DFT results

compound; symmetry; system; method; remark; result; measured
LiHfIrGe; F-43m; -; DFT (r2SCAN); -; formation energy from the elements -0.84 eV per atom; -
MgPt5P; P4/mmm; -; DFT (r2SCAN); -; "theoretical density 16.09 g/cm3; mean NN distance 2.527 Å; a-axis lattice constant 3.908 Å; c-axis lattice parameter 6.964 Å; Mg-site bond length averaged over the 12 nearest neighbours 2.801 Å"; -
Be2Si2BiSb3; C2; -; DFT (PBEsol); -; formation energy from the elements 0.15 eV per atom; -
Mg2SnGeO6; C2/m; -; hybrid DFT (HSE06); -; theoretical electronic band gap 4.19 eV; -
Ni2AuIn; P4/mmm; -; PET-OMat-S (machine-learned potential); -; lowest zone-center optical phonon frequency (negative if imaginary) 91.96 cm⁻¹; -
CsKPdCl4; Pmmm; -1.5% biaxial strain in the (001) plane; DFT (r2SCAN); -; "lowest zone-center optical phonon frequency (negative if imaginary) 56.77 cm⁻¹; average ε∞ 2.628; long-wavelength index of refraction (isotropic average) 1.621"; -
hexagonal close-packed Rh; -; -; DFT (r2SCAN); -; B0 281 GPa; Rh (fcc, Fm-3m): bulk modulus 276 GPa
RaSr2Se3; P-3m1; +2% biaxial strain in the (11-20) plane, other dimensions held; DFT (r2SCAN); -; static relative permittivity 12.3; -
AgNi; Pm-3m; -; DFT (PBEsol); -; magnetic moment 0.09 μB/atom; -
K2MgCdAs2; P-4m2; -; DFT (PBEsol); without LO-TO splitting; maximum zone-center phonon frequency (no LO-TO splitting) 264 cm⁻¹; -
ZrHfCN; I-4m2; -; DFT (PBEsol); -; average volume per atom 12.0 Å³ per atom; -
ZrS3; P2_1/m; -1.5% uniaxial strain along [010]; DFT (LDA); -; "energy difference ΔE with respect to the unstrained lattice 2.287 meV atom⁻¹; uniaxial stress (tension positive) -2.338 GPa"; -
WO3; P-42_1m; +0.75% biaxial strain in the (001) plane; hybrid DFT (HSE06); -; average volume per atom 13.9 Å³ per atom; unstrained WO3 (P21/c): volume 13.24 Å³/atom (diffraction)
YScS3; C2/m; -; r²SCAN+D3(BJ); -; "theoretical density 3.296 g/cm3; mean NN distance 2.560 Å; a-axis lattice constant 19.07 Å; lattice constant b 3.865 Å; c-axis lattice parameter 6.717 Å; angle between the a and c axes of the conventional cell 110.5 degrees"; YScS3 (orthorhombic, Pna21): density 3.63 g/cm³ (single crystal, X-ray density)
ZrPd2Au; I4/mmm; at 20 GPa; DFT (r2SCAN); -; volume change -8.582 %; -
ordered Cd0.2Zn0.8Se0.4Te0.6; R3m; +2% uniaxial strain along [1-100]; DFT (r2SCAN); -; average volume per atom 27.6 Å³ per atom; -
FrPtF6; R-3m; -; hybrid DFT (HSE06); doubtful: the cell isn't fully relaxed; theoretical electronic band gap 0.00 eV; -
ordered Ge0.5Sn0.5S1.5Te0.5; P3m1; -1.5% biaxial strain in the (0001) plane, other dimensions held; rVV10; -; lowest zone-center optical phonon frequency (negative if imaginary) 25.66 cm⁻¹; -
Cs4AuCuAs2; C2/m; +1.5% uniaxial strain along [100], other dimensions held; DFT (r2SCAN); without LO-TO splitting; maximum zone-center phonon frequency (no LO-TO splitting) 260 cm⁻¹; -
Rb3LaBr6; C2/m; -; SevenNet-0 (machine-learned potential); -; average volume per atom 44.3 Å³ per atom; -
Pt3Tl; Pm-3m; -; hybrid DFT (HSE06); -; average volume per atom 16.6 Å³ per atom; -
NaAg3HfS4; P-43m; -; DFT (PBEsol); -; "lowest zone-center optical phonon frequency (negative if imaginary) 42.38 cm⁻¹; average ε∞ 5.263; long-wavelength index of refraction (isotropic average) 2.294; Δn (ne − no) 0.000"; -
HfSSe; P3m1; -1.6% biaxial strain in the (0001) plane; PBE0-1/3; -; theoretical electronic band gap 1.85 eV; -
ordered ScGa0.5Al1.5P3; P31m; -; r²SCAN-L; -; electron band mass 1.28 m0; -